First-principles data

| crystal | space group | case | theory | remark | result | experiment |
|---|---|---|---|---|---|---|
| ordered Hg0.25Zn0.75Se | Cm | - | DFT (r2SCAN) | - | unit-cell edge length a 13.59 Å; lattice constant b 4.079 Å; c 14.23 Å; β (conventional cell) 99.77 ° | - |
| Hg2MgS3 | Imm2 | substitutional gallium on the mercury site (GaHg), 1 in every 10 substituted | DFT (r2SCAN) | - | unit-cell edge length a 4.150 Å; lattice constant b 12.35 Å; c 5.780 Å; average distance from the dopant site to its 4 nearest neighbors 2.313 Å; relative change in mean atomic volume -0.519 % | - |
| fcc copper | - | substitutional arsenic dopant (AsCu), 1 in every 27 substituted | DFT (r2SCAN) | - | unit-cell edge length a 3.597 Å; average distance from the dopant site to its 12 nearest neighbors 2.574 Å; relative change in mean atomic volume 1.622 % | - |
| B2Cu2O6Sr | I4/mcm | substitutional scandium on the strontium site (ScSr), 1 in every 4 substituted | DFT (r2SCAN) | not the ground state | unit-cell edge length a 8.929 Å; c 6.770 Å; relative change in mean atomic volume -1.651 % | - |
| Ba2InMg6 | C2/m | substitutional lanthanum on the barium site (LaBa), 1 in every 8 substituted | DFT (r2SCAN) | - | unit-cell edge length a 10.69 Å; lattice constant b 6.887 Å; c 7.362 Å; average distance from the dopant site to its 17 nearest neighbors 3.809 Å; relative change in mean atomic volume -1.540 % | - |
| Ruddlesden-Popper distrontium titanate | - | substitutional selenium on the oxygen site (SeO) (next to 1 Ti), x_Se = 2.78% | hybrid DFT (HSE06) | - | unit-cell edge length a 3.895 Å; c 12.77 Å; mean nearest-neighbor distance dNN of the dopant site 2.535 Å; relative change in mean atomic volume 2.462 % | - |
| Ba4P2S | I4_1/amd | substitutional antimony on the phosphorus site (SbP), 1 in every 8 substituted | DFT (r2SCAN) | - | unit-cell edge length a 9.517 Å; c 13.39 Å; average distance from the dopant site to its 6 nearest neighbors 3.388 Å; relative change in mean atomic volume 1.980 % | - |
| Br4CdNa2 | Cmmm | - | DFT (r2SCAN) | - | unit-cell edge length a 8.453 Å; lattice constant b 11.84 Å; c 4.103 Å | - |
| OPb2Ti6 | P-3m1 | - | DFT-PBEsol | - | unit-cell edge length a 5.938 Å; c 4.756 Å | - |
| NbNiO4 | C2/m | - | DFT (r2SCAN) | - | unit-cell edge length a 11.88 Å; lattice constant b 3.931 Å; c 6.415 Å; crystal density 5.004 g/cm^3; mean nearest-neighbor separation 1.845 Å; β (conventional cell) 107.1 ° | - |
| MoSi2V5 | P-4m2 | substitutional zirconium on the vanadium site (Zr_V) (site 1 of 2), 1 in every 20 substituted | DFT (r2SCAN) | - | unit-cell edge length a 4.742 Å; c 4.760 Å; average distance from the dopant site to its 14 nearest neighbors 2.815 Å; relative change in mean atomic volume 2.300 % | - |
| CdGeYb | P31m | - | DFT-PBEsol | - | unit-cell edge length a 7.168 Å; c 4.345 Å | - |
| O6Sc2SrTi | Pmn2_1 | substitutional potassium on the strontium site (KSr), 1 in every 4 substituted | hybrid DFT (HSE06) | - | unit-cell edge length a 7.861 Å; lattice constant b 5.660 Å; c 5.368 Å; average distance from the dopant site to its 8 nearest neighbors 2.734 Å; relative change in mean atomic volume 0.629 % | - |
| SbTeY2 | P4/mmm | - | DFT (r2SCAN) | - | unit-cell edge length a 4.376 Å; c 6.171 Å; crystal density 6.003 g/cm^3; mean nearest-neighbor separation 3.086 Å; minimum interatomic distance 3.086 Å | - |
| CHf6N6Zr | Cm | substitutional phosphorus on the nitrogen site (PN) (site 2 of 6), 1 in every 18 substituted | DFT (r2SCAN) | - | unit-cell edge length a 5.617 Å; lattice constant b 3.246 Å; c 18.65 Å; average distance from the dopant site to its 6 nearest neighbors 2.454 Å; relative change in mean atomic volume 2.478 % | - |
| Pt4PdAu | P4/mmm | - | DFT (r2SCAN) | - | unit-cell edge length a 2.800 Å; c 11.94 Å; crystal density 19.23 g/cm^3; mean nearest-neighbor separation 2.775 Å; minimum interatomic distance 2.762 Å | - |
| Au3Mg2Sc2Zn | P-4m2 | substitutional lead on the magnesium site (PbMg), 1 in every 8 substituted | DFT (r2SCAN) | - | unit-cell edge length a 4.703 Å; c 6.659 Å; average distance from the dopant site to its 8 nearest neighbors 3.020 Å; relative change in mean atomic volume 1.420 % | - |
| Ca2PdPt | Fm-3m | substitutional lithium on the palladium site (LiPd), 1 in every 8 substituted | DFT (r2SCAN) | - | unit-cell edge length a 6.978 Å; average distance from the dopant site to its 8 nearest neighbors 3.103 Å; relative change in mean atomic volume 1.061 % | - |
| CoMnPtZn | F-43m | substitutional nickel on the cobalt site (NiCo), 1 in every 8 substituted | DFT (r2SCAN) | - | unit-cell edge length a 5.967 Å; average distance from the dopant site to its 8 nearest neighbors 2.591 Å; relative change in mean atomic volume -0.074 % | - |
| BiNiTe | Pmn2_1 | substitutional cobalt on the nickel site (CoNi), 1 in every 8 substituted | DFT (r2SCAN) | - | unit-cell edge length a 3.994 Å; lattice constant b 5.419 Å; c 6.437 Å; average distance from the dopant site to its 6 nearest neighbors 2.610 Å; relative change in mean atomic volume -0.565 % | - |
| MgZrPtAg | F-43m | Ta substituting for Zr, 1 in 8 | DFT (r2SCAN) | - | unit-cell edge length a 6.584 Å; average distance from the dopant site to its 8 nearest neighbors 2.756 Å; relative change in mean atomic volume -0.759 % | - |
| baddeleyite-type NOTa | - | substitutional gold on the tantalum site (AuTa), 1 in every 8 substituted | DFT (r2SCAN) | - | unit-cell edge length a 5.027 Å; lattice constant b 5.010 Å; c 5.223 Å; average distance from the dopant site to its 7 nearest neighbors 2.164 Å; relative change in mean atomic volume 1.571 % | - |
| C15 Co2Nb | - | substitutional antimony on the cobalt site (SbCo), x_Sb = 6.25% | DFT (r2SCAN) | - | unit-cell edge length a 6.753 Å; average distance from the dopant site to its 6 nearest neighbors 2.476 Å; relative change in mean atomic volume 3.596 % | - |
| ordered AgCl0.5Br0.5 | Fmm2 | - | hybrid DFT (HSE06) | - | unit-cell edge length a 11.77 Å; lattice constant b 12.42 Å; c 7.192 Å; crystal density 4.184 g/cm^3; mean nearest-neighbor separation 2.630 Å; minimum interatomic distance 2.586 Å | - |
| ordered Hf0.5Zr0.5O2 | I4_1/amd | - | DFT (r2SCAN) | - | unit-cell edge length a 5.063 Å; c 10.12 Å | - |
| Mn3Nb2Pt | P6_3/mmc | - | DFT (r2SCAN) | - | unit-cell edge length a 4.785 Å; c 8.300 Å | - |
| ordered Sn0.5Ge3.5C | I-4m2 | - | DFT (r2SCAN) | - | unit-cell edge length a 3.725 Å; c 27.57 Å | - |
| ordered WS1.5Se0.5 | P3m1 | substitutional tantalum on the tungsten site (TaW) (next to 3 S and 3 Se), x_Ta = 25% | r2SCAN+D3(BJ) | - | unit-cell edge length a 3.237 Å; c 12.52 Å; average distance from the dopant site to its 6 nearest neighbors 2.501 Å; relative change in mean atomic volume 1.978 % | - |
| IrPt4Ni5 | P4/mmm | Pd substituting for Pt (site 2 of 2), 25% Pd | DFT-PBEsol | - | unit-cell edge length a 2.667 Å; c 17.79 Å; average distance from the dopant site to its 12 nearest neighbors 2.626 Å; relative change in mean atomic volume -0.315 % | - |
| NbPt2Ru | P4/mmm | substitutional molybdenum on the ruthenium site (MoRu), 1 in every 8 substituted | DFT-PBEsol | - | unit-cell edge length a 3.848 Å; c 4.040 Å; average distance from the dopant site to its 12 nearest neighbors 2.772 Å; relative change in mean atomic volume 0.362 % | - |
| Cl6In2RbY | R3 | - | DFT-PBEsol | - | unit-cell edge length a 7.725 Å; c 19.43 Å | - |
| BaCl4Pd | Pbcn | - | DFT (r2SCAN) | - | unit-cell edge length a 6.925 Å; lattice constant b 12.63 Å; c 7.529 Å | a = 6.867, b = 12.588, c = 7.502 Å (diffraction, on the paper's own axes) |